Simulation summary

formula & symmetry & theory & remark & transverse sound velocity v_t of the polycrystalline aggregate [km/s] & θ_D from the mean sound velocity [K] & expt. \\
\hline
monoclinic ordered Ge0.25Si0.75 & P2/m, #10 & r2SCAN meta-GGA & - & 4.590 & 549.5 & - \\
trigonal Al3As2Sb & P3m1, #156 & DFT (PBEsol) & - & 2.932 & 332.8 & - \\
rhombohedral GaBP2 & R3m, #160 & PBE+D4 & - & 4.697 & 617.3 & - \\
tetragonal ordered PbZr0.5Ti0.5O3 & P4mm, #99 & r2SCAN meta-GGA & - & 2.437 & 338.5 & - \\
orthorhombic Sn2GePb & Pmm2, #25 & DFT (PBE) & - & 1.750 & 176.9 & - \\
monoclinic ordered Si0.5Ge0.5 & C2/m, #12 & r2SCAN meta-GGA & - & 4.015 & 475.7 & - \\
Ge & Ia-3 & Tersoff (force field) & - & 2.560 & 307.8 & Ge (Fd-3m): transverse speed of sound = 3.26 km/s, Debye temperature = 374 K (compiled low-temperature limit) \\
R8 Si & R-3 & spline MEAM (force field) & doubtful: this method may have relaxed the cell to another structure than the given one & 6.279 & 809.8 & Si (Fd-3m): transverse speed of sound = 5.84 km/s; Si (diamond, Fd-3m): Debye temperature = 645 K (300 K) \\
trigonal ThZr2O6 & P-31m, #162 & DFT (PBEsol) & - & 3.210 & 443.4 & - \\
tetragonal CsRbSCl6 & P42/mmc, #131 & PET-MAD-S 1.6 (machine-learned potential) & - & 1.638 & 176.3 & - \\
trigonal GeSi11 & P3m1, #156 & GFN1-xTB (tight binding) & - & 4.353 & 513.5 & - \\
La2FeCoO6 & C2/m & PET-OMat-S (machine-learned potential) & - & 2.991 & 434.3 & - \\
trigonal ordered AlP0.25As0.75 & P3m1, #156 & DFT (PBE) & - & 3.488 & 406.9 & - \\
triclinic ordered NbAs0.5P0.5 & P1, #1 & PET-MAD-S 1.6 (machine-learned potential) & - & 3.597 & 465.1 & - \\
Ti2CdPb & Pmmm & DFT (PBE) & - & 2.228 & 273.2 & - \\
anatase hafnia & - & r2SCAN meta-GGA & - & 2.432 & 339.3 & HfO2 (P21/c): Debye temperature = 484 K (polycrystal, from elastic constants, from sonic-resonance elastic moduli) \\
orthorhombic ordered In0.5Ga0.25Al0.25As & Pmm2, #25 & r²SCAN+D3(BJ) & - & 2.663 & 301.2 & - \\
Na & P63/mmc & DFT (PBEsol) & doubtful & 1.542 & 155.9 & Debye temperature = 159 K (hcp, calorimetric, low-temperature limit); Na (Im-3m): transverse speed of sound = 1.7 km/s (293 K) \\
rhombohedral BAlAsSb & R3m, #160 & PBE+D3 & - & 3.448 & 411.4 & - \\
Ag2Se & Cmce & r2SCAN meta-GGA & doubtful: it relaxed to a cell whose proportions differ from the given one's by over 8% & 0.914 & 112.9 & Ag2Se (P212121): Debye temperature = 141 K (298 K) \\
trigonal ordered In0.5Al0.5Sb & P3m1, #156 & DFT (PBEsol) & - & 2.185 & 228.8 & - \\
K2LaScTe4 & C2/m & DFT (PBEsol) & - & 1.933 & 196.3 & - \\
hexagonal InGaAlN3 & P63mc, #186 & DFT (PBEsol) & - & 3.829 & 549.6 & - \\
hexagonal InGaAlP3 & P63mc, #186 & r2SCAN meta-GGA & - & 3.432 & 404.8 & - \\
monoclinic ordered Ta0.5Nb0.5C & C2/c, #15 & PET-OMAD-S (machine-learned potential) & - & 3.590 & 536.0 & - \\
cubic ordered Sc0.5In0.5N & Fd-3m, #227 & SevenNet-l3i5+D3(BJ) (machine-learned potential) & - & 3.679 & 533.2 & - \\
triclinic YSc2In2N5 & P1, #1 & SevenNet-l3i5 (machine-learned potential) & - & 3.787 & 536.3 & - \\
orthorhombic CrW & Cmmm, #65 & DFT (PBE) & - & 3.065 & 421.6 & - \\
rhombohedral ordered AlP0.5As0.5 & R3m, #160 & PBE+D4 & - & 3.820 & 454.5 & - \\
orthorhombic ordered Hf0.25Zr0.25Ti0.5N & Cccm, #66 & MACE-MPA-0 (machine-learned potential) & - & 4.043 & 606.2 & - \\
SnGe & P63mc & GFN1-xTB (tight binding) & - & 2.031 & 222.9 & - \\
rock-salt titanium mononitride & - & DFT (PBEsol) & - & 6.009 & 942.0 & transverse speed of sound = 5.72 km/s (Brillouin scattering), Debye temperature = 650 K \\